r²SCAN predicts that BaCaAu2Bi2 [P-3m1] has an E_f of -0.84 eV/atom.
RPA@r2SCAN predicts that LaInSe2 [R3m] has an E_f of -1.45 eV/atom.
optPBE-vdW predicts that Al2TeSe [P-6m2] has a bulk modulus K of 23 GPa.
r²SCAN predicts that ZrTiAs [I4/mmm] has a DOS near EF (about ±0.4 eV) of 0.563 states/eV per atom.
PET-MAD-S 1.6+D3(BJ) (machine-learned potential) gives HgTe [F-43m] (+2.4% biaxial strain in the (001) plane) (remark: without LO-TO splitting) a highest phonon wavenumber at q = 0 (without LO–TO splitting) of 106 cm⁻¹. As measured, HgTe (zinc blende, F-43m) has a highest zone-centre phonon of 116 cm⁻¹ (film, 1.5 K, resonant Raman scattering).
DFT-LDA predicts that NbIrSi [F-43m] has a mh* (harmonic average over directions) of 0.359 m₀, a G_VRH of 88.70 GPa, an E_Hill of 235.5 GPa, a C11 of 316.0 GPa and a C12 of 182.9 GPa.
DFT-LDA gives In2SiS [R-3m] a DOS near EF (about ±0.2 eV) of 0.435 states/eV per atom and a Fermi velocity averaged over the Fermi surface of 7.698 10⁵ m/s.
SOGGA predicts that MgV2Se4 [C2/m] has an E_f of -0.87 eV/atom.
GGA-PBEsol gives BaNi2Sn2O7 [I4/mmm] (remark: not the ground state) a bulk modulus K of 156 GPa.
mBEEF predicts that Ra2ZnF6 [P-3m1] (at the lattice parameters of Ba2ZnF6) has a calculated minimum direct energy gap of 6.724 eV.
MACE-MPA-0 (machine-learned potential) gives Lu2SbO2 [I4/mmm] a G_VRH of 38.89 GPa, an E_Hill of 102.6 GPa, a C11 of 143.9 GPa, a C12 of 71.21 GPa, a C13 of 53.53 GPa and a C33 of 213.1 GPa.
MACE-MPA-0+D3(BJ) (machine-learned potential) predicts that Mg2LaTaO6 [P21/c] (remark: without LO-TO splitting) has a highest phonon wavenumber at q = 0 (without LO–TO splitting) of 762 cm⁻¹.